Computed values

We ran GFN1-xTB (tight binding) on W4S5Se3 [Pm] and found that its V/N is 17.6 A^3/atom. When HfZrO4 [Pc] (at 3 GPa) is calculated with GGA-PBE (remark: doubtful), the hole effective mass (harmonic mean over directions) is 2.602 m_0. We ran GGA-PBE on MgCd4S5 [R3m] and found that its D_calc is 4.124 g cm⁻³, its mean nearest-neighbor separation is 2.537 Å, its lattice parameter along the a axis is 4.167 Å, its unit cell dimension c is 50.95 Å and its ⟨d⟩ from the Cd site to its 4 NNs is 2.564 Å. We ran GGA-PBEsol on a sheet of WSeTe and found that its lattice parameter along the a axis is 3.378 Å, its mean nearest-neighbor separation is 2.591 Å, its thickness excluding van der Waals radii is 3.489 Å, its min. Te–1NN distance is 2.699 Å and its longest Te–neighbour distance in the first coordination sphere is 2.699 Å. When Pt5PdGe2Si [Amm2] (+1.5% uniaxial strain along [010]) is calculated with GGA-PBEsol, the theoretical band gap is 0.00 eV. When Ge3Si [P-4m2] is calculated with GGA-PBEsol, the wavenumber of the lowest-lying optical phonon at the Brillouin zone centre (negative if imaginary) is 80.50 1/cm. We ran GGA-PBE on Ga4AlAs3Sb2 [Cm] (-0.8% biaxial strain in the (001) plane) and found that its lattice parameter along the a axis is 13.80 Å, its unit-cell parameter b is 4.166 Å, its unit cell dimension c is 10.28 Å, its D_calc is 4.978 g cm⁻³, its mean nearest-neighbor separation is 2.518 Å and its min. Al–1NN distance is 2.485 Å. When NbMoN2 [P-6m2] is calculated with GGA-PBEsol, the elastic stiffness coefficient c13 is 215.6 GPa, the elastic stiffness coefficient c33 is 637.7 GPa and the elastic stiffness coefficient c44 is 110.8 GPa. When NiSi2 [I4/mcm] (+2.4% biaxial strain in the (001) plane) is calculated with MACE-MPA-0 (machine-learned potential), the strain energy is 17.10 meV atom⁻¹ and the mean in-plane stress σ_∥ (positive = tensile) is 8.802 GPa. We ran GGA-PBEsol on L10 CoPt (spins alternating (001) planes) and found that its average DOS within approximately ±0.4 eV of the Fermi level is 1.322 states/eV per atom, its largest local magnetic moment (spin contribution) is 1.787 μ_B and its energy difference ΔE relative to the calculation started from ferromagnetic (FM) order is 31.84 meV per Co atom. Experiment gives CoPt (P4/mmm) an ordered moment of 1.7 μB (for Co, on a powder). We ran revPBE on GaAlSe3 [C2/m] and found that its theoretical E_g^dir is 0.243 eV. We ran r²SCAN on HfGeO4 [P-4m2] (remark: without LO-TO splitting) and found that its highest-frequency Γ mode without LO–TO splitting is 740 1/cm.